Calculated properties

## hexagonal diamond Si [P63/mmc], +1.5% biaxial strain in the (10-10) plane
HSE06 hybrid DFT results
theoretical bandgap energy: 0.8 eV
measured: unstrained Si (4-layer polytype, P63/mmc): band gap = 1.2 eV (optical transmission)

## Hf3TiSe5Te3 [P3m1, trigonal], under 8 GPa
HSE06 hybrid DFT results
theoretical bandgap energy: 0.0 eV

## In2Al3As5 [I-4m2]
DFT-LDA results
theoretical bandgap energy: 0.8 eV

## PbFeO3 [Pm-3m, cubic]
HSE12 results
theoretical bandgap energy: 0.0 eV